AgPtIr$_{2}$W$_{4}$ in Pmm2, (001) in-plane biaxial strain of -0.5%
functional: r²SCAN
calculated energy band gap: 0.00 eV

ZrAg$_{2}$MgSe$_{4}$ in I$\bar{4}$
functional: PET-OMat-S (machine-learned potential)
single-crystal elastic constant C44: 13.05 GPa
polycrystalline Poisson's ratio ν (Hill average): 0.395
longitudinal sound speed in the polycrystalline material: 3.498 km/s
transverse sound velocity v$_{t}$ of the polycrystalline aggregate: 1.455 km/s
Debye temperature from elastic constants: 161.4 K

AlCdCl$_{5}$ in Immm
functional: r²SCAN
remark: doubtful
hole effective mass m$_{h}$* harmonically averaged over directions: 1.909 m₀

B3 beryllium telluride, under uniaxial strain of +1.2% in the [110] direction
functional: GAM
hole effective mass m$_{h}$* harmonically averaged over directions: 0.291 m₀
total energy per atom referenced to zero strain: 0.926 meV per atom
uniaxial tensile stress (negative in compression): 1.098 GPa

AlInPSb in Pmmm
functional: HSE
remark: doubtful
Fermi-surface average of v$_{F}$: 10.84 10⁵ m/s

Au$_{5}$AgP in P4/mmm
functional: GGA-PBEsol
ρ: 15.43 g/cm³
average nearest-neighbor distance: 2.653 Å
length of lattice vector a: 4.180 Å
c: 6.924 Å
mean distance between the silver site and the 12 closest atoms: 2.904 Å

diamond cubic Si in Fd-3m
functional: HSE
calculated minimum direct energy gap: 3.369 eV
median photon energy hν for optical transitions: 4.746 eV
ΔE relative to P43212: -187.4 meV per atom
expt.: smallest direct gap 3.3 eV (diamond, 300 K)

Sc3Ni in Cmcm, -3% biaxial strain in the (001) plane
functional: r²SCAN
average DOS within approximately ±0.2 eV of the Fermi level: 1.140 states/eV per atom
total energy per atom referenced to zero strain: 14.55 meV per atom
mean in-plane stress σ$_{∥}$ (positive = tensile): -3.742 GPa

Pt$_{6}$HfY in Cmmm, Cmmm-ordered
functional: MACE-MPA-0 (machine-learned potential)
B$_{0}$: 215 GPa

SnNiPd in P4/nmm
functional: HSE
volume: 15.8 Å³/atom

HgAsSb in P3m1, (0001) in-plane biaxial strain of +2%
functional: DFT-LDA
remark: doubtful
total energy per atom referenced to zero strain: 4.564 meV per atom

Sc$_{2}$MgSiN$_{4}$ in I$\bar{4}$2m, in the MgGa$_{2}$SiN$_{4}$ lattice
functional: r²SCAN
single-crystal elastic constant C13: 259.1 GPa
single-crystal elastic constant C33: 245.9 GPa
single-crystal elastic constant C44: 58.77 GPa
polycrystalline Poisson's ratio ν (Hill average): 0.446
longitudinal sound speed in the polycrystalline material: 8.597 km/s
transverse sound velocity v$_{t}$ of the polycrystalline aggregate: 2.696 km/s

Ag$_{2}$PbC$_{2}$O$_{6}$ in P$\bar{3}$
functional: DFT-LDA
remark: doubtful: it includes the strain energy of another functional's geometry
formation energy per atom: -1.13 eV atom⁻¹

MnCo4In5 in P4/mmm
functional: r²SCAN
magnetic moment: 0.64 μB per atom

Pd$_{2}$Pt$_{2}$Ba$_{2}$P$_{3}$ in I$\bar{4}$m2
functional: GGA-PBEsol
average DOS within approximately ±0.2 eV of the Fermi level: 0.451 states/eV per atom

Al$_{3}$In$_{2}$N$_{5}$ in C2/m, (001) in-plane biaxial strain of +1%
functional: r²SCAN
calculated energy band gap: 2.63 eV

Fe2PdAl2B2 in Cmmm, -2.4% biaxial strain in the (001) plane
functional: HISS
average DOS within approximately ±0.2 eV of the Fermi level: 0.144 states/eV per atom
electron spin polarization in an energy window around E$_{F}$: 0.81 %
largest local magnetic moment (spin contribution): 2.102 Bohr magnetons

Li$_{3}$Au$_{4}$ in Immm
functional: SevenNet-l3i5 (machine-learned potential)
formation energy per atom: -0.48 eV atom⁻¹

C20H20S2 in P-1, at 1 GPa
functional: r2SCAN+D3(BJ)
remark: doubtful
hole effective mass m$_{h}$* harmonically averaged over directions: 2.484 m₀

Mn$_{3}$Fe$_{5}$ in I4/mmm
functional: DFT-LDA
magnetic moment: 1.57 μB per atom

V8Ga4BC3 in R3m, +1.6% biaxial strain in the (0001) plane
functional: r²SCAN
strain perpendicular to the (0001) plane: -1.080 %

TaSrCl$_{7}$ in P2$_{1}$/m
functional: r2SCAN0
calculated minimum direct energy gap: 4.516 eV

chalcopyrite AGSe in I$\bar{4}$2d, at 4 GPa
functional: GGA-PBEsol
volume: 22.9 Å³/atom
expt.: AgGaSe2 (I-42d) at ambient pressure: volume 24.42 Å³/atom (diffraction)

CrMo$_{8}$ in I4/mmm, (001) in-plane biaxial strain of +1%
functional: HSE
calculated energy band gap: 0.00 eV